Calculated properties

When AlSiP₃ (Pnma) is calculated with r2SCAN meta-GGA, the bulk modulus B is 92 GPa. We ran r2SCAN meta-GGA on Hf₂CBi (P6₃/mmc) and found that its bulk modulus B is 136 GPa. We ran r2SCAN meta-GGA on ordered Mg₀.₁₂₅Cd₀.₈₇₅O (P3m1) and found that its bulk modulus B is 106 GPa. When Al₅Si (P4/mmm) is calculated with r2SCAN meta-GGA, the bulk modulus B is 93 GPa. We ran r2SCAN meta-GGA on Sc₆Ga₂N (Fm3̄m) and found that its bulk modulus B is 86 GPa. We ran r2SCAN+rVV10 on P (phosphorus) (Pm3̄m) and found that its bulk modulus B is 122 GPa. Experimentally, it has a bulk modulus of 95 GPa (simple cubic, powder, high-pressure phase, extrapolated to zero pressure, diamond anvil XRD). We ran r2SCAN+U on chiolite-type Na₅Cr₃F₁₄ and found that its bulk modulus B is 47 GPa. When YScZn (P4/nmm) is calculated with DFT (PBEsol), the bulk modulus B is 61 GPa. We ran r2SCAN+rVV10 on LiSnAs (R3̄m) and found that its bulk modulus B is 44 GPa. When CaCo₃V₄O₁₂ (Im3̄) is calculated with r2SCAN meta-GGA, the bulk modulus B is 221 GPa. When CaNiRuB₂ (I4̄m2) is calculated with r2SCAN meta-GGA, the bulk modulus B is 98 GPa. When Ag2Al2SeS3 (C2) is calculated with r2SCAN meta-GGA, the bulk modulus B is 67 GPa. We ran r2SCAN+rVV10 on antifluorite lithia and found that its bulk modulus B is 89 GPa. Measurements on it find a bulk modulus of 82 GPa (300 K, from elastic constants by inelastic neutron scattering). When Ti5Mo3 (R-3m) is calculated with r2SCAN meta-GGA, the bulk modulus B is 154 GPa. When SeF₄ (selenium tetrafluoride) (P2₁2₁2₁) is calculated with r2SCAN+D4, the bulk modulus B is 11 GPa. When 1T-rhodium ditelluride is calculated with r2SCAN+D4, the bulk modulus B is 57 GPa.